We ran MACE-MPA-0 (machine-learned potential) on LaMg2Ge2 (P-3m1) and found that its frequency of the lowest Γ-point optical mode (negative values denote imaginary frequencies) is 84.07 cm-1.

When trigonal Mg3Sb2 ([11-20] axis strained uniaxially by -2%) is calculated with DFT-r2SCAN, the average volume per atom is 26.0 Å3/atom. Experimentally, unstrained Mg3Sb2 (P-3m1) has a volume of 26.18 Å³/atom (diffraction).

When graphite (C) (P6_3/mmc) (-1% (0001) biaxial strain) is calculated with DFT (LDA), the average volume per atom is 8.1 Å3/atom. Experimentally, unstrained C (P63/mmc) has a volume of 8.82 Å³/atom (diffraction).

When K2Te (Fm-3m) (+2% (001) biaxial strain) is calculated with DFT-r2SCAN, the electron band mass is 0.32 mₑ.

When zinc-blende CdSe is calculated with revTPSS, the ΔH_f is -0.55 eV/atom. In the lab, CdSe (α, P63mc) shows a formation enthalpy of -143.1 kJ/mol, or -0.74157 eV/atom (298 K).

When marcasite-type RuAs2 (Pnnm) (-2.25% biaxial strain in the (100) plane) is calculated with HSE06@PBE, the calculated VBM–CBM gap is 0.69 eV. In the lab, unstrained RuAs2 (Pnnm) shows an optical gap of 0.8 eV (powder, 295 K, approximate, diffuse reflectance).

When BaMg2Sb2 (P-3m1) is calculated with DFT-PBEsol, the calculated E_g^dir is 1.526 eV.

When Na2Te (Fm-3m) is calculated with MACE-MPA-0 (machine-learned potential), the average volume per atom is 32.4 Å3/atom. Experimentally, it has a volume of 32.42 Å³/atom (diffraction).

When MgZn2O3 (P3m1) ([0001] axis strained uniaxially by +1%) is calculated with DFT-PBEsol, the C33 is 229.6 GPa, the C44 is 34.25 GPa, the strain energy is 0.475 meV/atom, the uniaxial tensile stress (negative in compression) is 1.783 GPa, the Voigt-Reuss-Hill Poisson ratio ν_VRH is 0.361 and the longitudinal wave speed c_L in a polycrystal is 6.330 km/s.

We ran DFT-PBEsol on ZrV2C3 (I4/mmm) (at the lattice parameters of ZrTa2C3) and found that its mean nearest-neighbor separation is 2.086 Å and its average V-site bond length (6 nearest neighbors) is 2.233 Å.

When zinc-blende InP (F-43m) is calculated with WC, the calculated VBM–CBM gap is 0.53 eV. When it is measured, the band gap is 1.35 eV (300 K).

We ran DFT-PBEsol on Ge3Si (P-4m2) and found that its θ_D^el is 397.7 K.

We ran SevenNet-0 (machine-learned potential) on hcp Cd (P63/mmc) (at 2 GPa) and found that its average volume per atom is 21.9 Å3/atom. Measurements on Cd (P63/mmc) at ambient pressure find a volume of 21.59 Å³/atom (diffraction).

We ran DFT (LDA) on half-Heusler TiIrSb and found that its calculated E_g^dir is 1.749 eV. Experiment gives TiIrSb (F-43m) a smallest direct gap of 2.4 eV (powder, diffuse reflectance).

We ran DFT-PBEsol on cubic BP (at p = 10 GPa) and found that its average volume per atom is 10.9 Å3/atom. When BP (F-43m) at ambient pressure is measured, the volume is 11.77 Å³/atom (diffraction).

When Mg3PbS4 (Pm-3m) is calculated with DFT-PBEsol, the longitudinal wave speed c_L in a polycrystal is 5.484 km/s, the transverse elastic wave velocity in the polycrystal is 3.186 km/s and the θ_D^el is 387.7 K.

We ran GW (G0W0@PBE) on MgZnO2 (P-6m2) (+2% biaxial strain in the (0001) plane, other dimensions held) and found that its calculated E_g^dir is 3.587 eV. When MgZnO2 (alloy, P63mc) is measured, the band gap is 4.5 eV (film).

We ran DFT (LDA) on Hf2TiC3 (Immm) and found that its ΔH_f is -0.94 eV/atom.

We ran DFT-PBEsol on rock-salt SrSe and found that its Γ-point frequency of the computational cell's topmost phonon branch is 149.0 cm-1.

We ran DFT-PBEsol on NaMgGe (P4/nmm) (remark: doubtful) and found that its DOS near E_F (about ±0.2 eV) is 0.457 states/eV per atom.

We ran DFT-PBEsol on ScGaN2 (P3m1) (+3% biaxial strain in the (0001) plane) and found that its C33 is 112.2 GPa, its C44 is 73.89 GPa, its strain energy is 14.17 meV/atom, its half-trace of the in-plane stress tensor (compression negative) is 5.473 GPa, its Voigt-Reuss-Hill Poisson ratio ν_VRH is 0.326 and its longitudinal wave speed c_L in a polycrystal is 6.488 km/s.

We ran DFT-PBEsol on pyrite-type AuSb2 (at p = 2 GPa) and found that its average volume per atom is 24.2 Å3/atom. When AuSb2 (Pa-3) at ambient pressure is measured, the volume is 24.60 Å³/atom (diffraction).

We ran DFT-PBEsol on HfRuPdSi2 (I-4m2) and found that its electrical resistivity at 300 K is 22.1 μΩ-cm.

When sphalerite (ZnS) (+1.5% (001) biaxial strain) is calculated with DFT-PBEsol, the average volume per atom is 19.4 Å3/atom. Measurements on unstrained ZnS (F-43m) find a volume of 20.51 Å³/atom (diffraction).